At the r²SCAN level, A15 Nb3Ge (Pm-3n) (-1.5% biaxial strain in the (111) plane, other dimensions held) (remark: doubtful: the cells may differ in a second way, such as a distortion that only some of them made, so their differences needn't come from the stated change) shows a density of states within about 0.2 eV of the Fermi level of 1.241 states/eV per atom, an energy relative to the unstrained cell of 9.167 meV/atom and a mean in-plane stress, positive in tension of -6.260 GPa. According to optPBE-vdW, MnFe3Co2Ni2 (Amm2) (at 10 GPa) has a density of states within about 0.2 eV of the Fermi level of 1.126 states/eV per atom, a spin polarisation near the Fermi level of 13.66 % and a largest spin moment on one atom of 2.189 μB. According to MN15-L, LaFeSi (#129) ((100) in-plane biaxial strain of +3%, no out-of-plane cell relaxation) has a density of states within about 0.2 eV of the Fermi level of 0.946 states/eV per atom. At the HISS level, NbPt2Ni (#139) shows a density of states within about 0.2 eV of the Fermi level of 0.309 states/eV per atom, a mean Fermi velocity of 6.872 10⁵ m/s, a shear modulus (Hill average) of 127.1 GPa, a Young's modulus (Hill average) of 331.9 GPa, an elastic constant C11 of 389.6 GPa and an elastic constant C12 of 240.3 GPa. According to PBEsol, Pb2SiC (#160) has a density of states within about 0.2 eV of the Fermi level of 0.305 states/eV per atom. According to PBEsol, KAgCl3 (#167) (-1.6% (0001) biaxial strain) has a density of states within about 0.2 eV of the Fermi level of 0.247 states/eV per atom, an energy relative to the unstrained cell of 2.037 meV/atom and a mean in-plane stress, positive in tension of -0.796 GPa. According to N12-SX, 1T-NbSe2 (#164) (under uniaxial strain of +2.4% in the [11-20] direction, other dimensions fixed) has a density of states within about 0.2 eV of the Fermi level of 0.479 states/eV per atom and a mean Fermi velocity of 5.914 10⁵ m/s. At the r²SCAN level, Y2TaMoCSi2 (#8) shows a density of states within about 0.2 eV of the Fermi level of 0.354 states/eV per atom. At the r²SCAN level, Cd3SnSe2Te2 (#160) shows a density of states within about 0.2 eV of the Fermi level of 0.136 states/eV per atom. According to HSE12s, Mn3Sn (#194) (under 6 GPa) has a density of states within about 0.2 eV of the Fermi level of 0.453 states/eV per atom, a spin polarisation near the Fermi level of -47.59 % and a largest spin moment on one atom of 3.821 μB. Experimentally, Mn3Sn (P63/mmc) at ambient pressure has an ordered moment of 3 μB (for Mn, by neutron diffraction). According to HSE06, TaRu (#123) (+0.75% [001] uniaxial strain) has a density of states within about 0.2 eV of the Fermi level of 0.648 states/eV per atom and a mean Fermi velocity of 7.550 10⁵ m/s. At the r2SCAN+rVV10 level, Cu4NiAl5 (#123) shows a density of states within about 0.2 eV of the Fermi level of 0.208 states/eV per atom. According to WC, Mn5Fe4Rh (P4/mmm) has a density of states within about 0.2 eV of the Fermi level of 1.085 states/eV per atom, a spin polarisation near the Fermi level of 60.02 % and a largest spin moment on one atom of 2.565 μB. At the r²SCAN level, UCoGa (#189) (+2.4% (0001) biaxial strain) (remark: doubtful) shows a density of states within about 0.2 eV of the Fermi level of 0.653 states/eV per atom, a spin polarisation near the Fermi level of 2.06 %, a largest spin moment on one atom of 1.842 μB, an energy relative to the unstrained cell of 8.850 meV/atom and a mean in-plane stress, positive in tension of 3.600 GPa. At the vdW-DF-C09 level, L12 VRh3 (-0.8% (001) biaxial strain) (remark: doubtful: the average over energy may be far from the value at the Fermi level itself, and can even change the other way) shows a density of states within about 0.2 eV of the Fermi level of 0.587 states/eV per atom. According to LDA, TaNbNiAl5 (#25) has a density of states within about 0.2 eV of the Fermi level of 0.632 states/eV per atom.